Computed values

Within HSE06@PBE, BeH₂ (beryllium hydride) [P3₁21] is found to have a calculated band-gap energy of 7.0 eV.
Within HSE06, BiSbS3 [C2] (+2.4% biaxial strain in the (100) plane) is found to have a calculated band-gap energy of 1.9 eV.
Within r²SCAN, TiGeSi [Fdd2] ((001) plane strained biaxially by +1.6%) is found to have a calculated band-gap energy of 0.0 eV.
Experimentally, In0.5Ga0.5N (alloy, wurtzite, P63mc) has a band gap of 1.75 eV (film, 295 K, optical absorption). Within HSE06@PBE, InGaN2 [P-4m2] (-2% biaxial strain in the (001) plane) is found to have a calculated band-gap energy of 1.2 eV.
Experiment gives Ta2O5 (phase not stated) a band gap of 3.9 eV. Within PBE, Ta₂O₅ (tantalum oxide) [Pmm2] is found to have a calculated band-gap energy of 2.0 eV.
AuAg2Cu2In7 [P2] (-2% biaxial strain in the (001) plane) was studied in r²SCAN, where its calculated band-gap energy equals 0.0 eV.
Within PBE, CrPb intermetallic [P6₃/mmc] (remark: not the ground state) is found to have a calculated band-gap energy of 0.0 eV.
GaCu₄AsO₈ [I4̄m2] was studied in r²SCAN, where its calculated band-gap energy equals 0.7 eV.